Simulation summary

- RbCoS2 (space group #166): HSE06 theoretical minimum vertical band gap 2.201 eV
- C12H9NOS2 (space group P21/c): rVV10 (remark: doubtful: the cell isn't fully relaxed) reciprocal of the direction-averaged inverse hole effective mass 1.867 m_0
- Zr3TiSe2Te6 (space group #10): rev-vdW-DF2 (remark: doubtful: the average over energy may be far from the value at the Fermi level itself, and can even change the other way) electronic DOS in a window of about ±0.4 eV centered on the Fermi energy 0.378 states/eV per atom
- HfSn3O8 (space group Cmmm), -0.75% biaxial strain in the (100) plane: PBEsol cell volume per atom 12.1 Å3/atom
- LuCu5 (space group F-43m): r²SCAN+SOC enthalpy of formation -0.19 eV/atom; vs observed: formation enthalpy = -113 kJ/mol (give or take 0.02, by direct synthesis calorimetry)
- Hf3PO (space group #63): optB88-vdW (remark: doubtful: it includes the strain energy of another functional's geometry) enthalpy of formation -1.68 eV/atom
- Zn2Mg2SSe3 (space group #156): HSE06 theoretical band gap 2.91 eV
- PbBi2S4 (space group #63): MS-B86bl (remark: doubtful: it includes the strain energy of another functional's geometry) enthalpy of formation -0.29 eV/atom
- Sc3Pd2Ag (space group #123): PBEsol cell volume per atom 18.1 Å3/atom
- TaWMoN3 (space group #146), under uniaxial strain of -0.75% in the [0001] direction: PBEsol cell volume per atom 10.1 Å3/atom
- LiCd2GaS4 (space group #82): HSE06 theoretical band gap 3.03 eV
- Li7Au2 (space group #162): PBEsol electronic DOS in a window of about ±0.2 eV centered on the Fermi energy 0.336 states/eV per atom